{"compound": "chalcopyrite LiInS2", "method": "r2SCAN+rVV10", "computed energy band gap [eV]": 2.70, "observed": "LiInS2 (orthorhombic wurtzite-type (beta-NaFeO2 type), Pna21): band gap = 3.72 eV (single crystal, 80 K, optical absorption edge)"}
{"compound": "CoAsS", "space_group": "P213, #198", "method": "HSE", "computed energy band gap [eV]": 1.76, "observed": "CoAsS (cobaltite, Pca21): band gap = 0.75 eV (298 K)"}
{"compound": "Nd2Mo3O12", "space_group": "C2/c, #15", "method": "r²SCAN", "remark": "4f levels left out", "computed energy band gap [eV]": 3.91}
{"compound": "ZrCo4Ga3", "space_group": "P4/mmm, #123", "method": "r²SCAN", "computed energy band gap [eV]": 0.00}
{"compound": "SiC6As2H18Cl4", "space_group": "P21/c", "method": "HSE", "computed energy band gap [eV]": 5.17}
{"compound": "Cu2ZnSiTe2S2", "space_group": "P1, #1", "method": "HSE06+D3", "computed energy band gap [eV]": 2.25}
{"compound": "Ga3AlP4", "space_group": "I-42m, #121", "method": "HSE", "computed energy band gap [eV]": 2.27}
{"compound": "CuIn2AsTe2", "space_group": "I-4m2, #119", "method": "HSE", "computed energy band gap [eV]": 0.61}
{"compound": "In3Ga5O12", "space_group": "Cm, #8", "method": "r²SCAN", "computed energy band gap [eV]": 2.44}
{"compound": "Ho5CuS4", "space_group": "C2/m, #12", "method": "HSE", "remark": "4f levels left out", "computed energy band gap [eV]": 0.00}
{"compound": "Pt2Ga3", "space_group": "P-3m1, #164", "method": "r²SCAN", "computed energy band gap [eV]": 0.00}
{"compound": "α-Cd3P2", "space_group": "P42/nmc, #137", "method": "HSE", "computed energy band gap [eV]": 0.71, "observed": "band gap = 0.55 eV (bulk)"}
{"compound": "Bi11Sc12O44(PO4)", "space_group": "C2, #5", "method": "HSEsol", "computed energy band gap [eV]": 2.73}
{"compound": "AgMg2AlSe4", "space_group": "I-42m, #121", "method": "an optimally tuned hybrid with spin-orbit coupling", "computed energy band gap [eV]": 3.74}
{"compound": "AsTeSe", "space_group": "C2/m, #12", "method": "HSE", "computed energy band gap [eV]": 0.65}
{"compound": "Ag2CdSiSeS3", "space_group": "P1", "method": "TASK", "computed energy band gap [eV]": 2.49}
{"compound": "sinoite (Si2ON2)", "method": "DD-RSH-CAM", "computed energy band gap [eV]": 8.24}
{"compound": "Li3LuO3", "space_group": "R-3, #148", "method": "HSE", "computed energy band gap [eV]": 6.29}
{"compound": "ZnBeO2", "space_group": "I-42d, #122", "method": "DD-RSH-CAM with spin-orbit coupling", "computed energy band gap [eV]": 6.37}
{"compound": "La11Ga20SbO48", "space_group": "F222, #22", "method": "HSE", "computed energy band gap [eV]": 3.66}
{"compound": "Ag4CuIr3(SO4)8", "space_group": "P-1, #2", "method": "r²SCAN", "computed energy band gap [eV]": 0.00}
{"compound": "CaCdSn2As4", "space_group": "I-4", "method": "r2SCAN+rVV10", "computed energy band gap [eV]": 0.53}
{"compound": "Sn2Sb2Te5", "space_group": "P-3m1, #164", "method": "HSE", "computed energy band gap [eV]": 0.44}
{"compound": "SrZn2P2", "space_group": "P-3m1", "method": "G0W0 with spin-orbit coupling", "computed energy band gap [eV]": 1.66, "observed": "band gap = 1.7 eV (powder, diffuse reflectance)"}
{"compound": "AsSe2", "space_group": "C2, #5", "method": "HSE", "computed energy band gap [eV]": 1.77}
{"compound": "Ba2AuBi", "space_group": "Fm-3m", "method": "evGW0", "computed energy band gap [eV]": 1.06}
{"compound": "Sc3BO6", "space_group": "Pnma, #62", "method": "HSE", "computed energy band gap [eV]": 6.10}
{"compound": "Rb2TiTeO6", "space_group": "R3, #146", "method": "HSE", "computed energy band gap [eV]": 3.95}
{"compound": "Mg2CdZnS4", "space_group": "Pmn21, #31", "method": "DD-RSH-CAM with spin-orbit coupling", "computed energy band gap [eV]": 4.42}
{"compound": "CdZnGe2As4", "space_group": "I-4, #82", "method": "HSE", "computed energy band gap [eV]": 0.71}
{"compound": "BaCa11(O2)6F12", "space_group": "P1, #1", "method": "HSE", "computed energy band gap [eV]": 5.65}
{"compound": "Li2Pb2S3", "space_group": "R-3m, #166", "method": "HSE", "computed energy band gap [eV]": 1.74}